tetragonal MgCu$_{2}$GeTe$_{4}$ [No. 82] by PET-OMat-S (machine-learned potential) (remark: without LO-TO splitting) => highest phonon wavenumber at q = 0 (without LO–TO splitting) 254 1/cm
monoclinic Pt$_{3}$Cd$_{4}$ [No. 12], -1% biaxial strain in the (001) plane by PET-OMat-S (machine-learned potential) => volume per atom 20.8 Å³/atom
Cd3SiO [Pm-3m] by r2SCAN => volume per atom 18.9 Å³/atom
Rh by PBE => DOS near E$_{F}$ (about ±0.2 eV) 1.363 states/eV per atom, ⟨v$_{F}$⟩ 5.887 10⁵ m/s, modulus of rigidity (Hill average) 154.0 GPa, isotropic Young's modulus in the Voigt–Reuss–Hill (VRH) scheme 385.4 GPa, elastic constant C$_{11}$ 412.9 GPa, elastic constant C$_{12}$ 181.2 GPa; vs observed: shear modulus = 147 GPa (fcc, 298 K, annealed), Young's modulus = 378.54 GPa, C11 = 412.6 GPa (single crystal, 300 K), C12 = 194 GPa (fcc, 300 K)
Hf3TiO8 [I-42m], at 4 GPa by PBEsol => volumetric strain -1.842 %
orthorhombic Pb$_{3}$ZrTi$_{2}$O$_{9}$ [No. 25], +2% biaxial strain in the (100) plane by PET-MAD-S 1.6 (machine-learned potential) => volume per atom 13.9 Å³/atom
tetragonal GaAl$_{2}$PAs$_{2}$ [No. 119] by GFN1-xTB (tight binding) => volume per atom 22.2 Å³/atom
orthorhombic ordered Ta$_{0.125}$Nb$_{0.875}$N [No. 42], -2% uniaxial strain along [001] by PBEsol => distance from Nb to its farthest first-shell neighbor 2.220 Å, mean transverse normal strain 0.469 %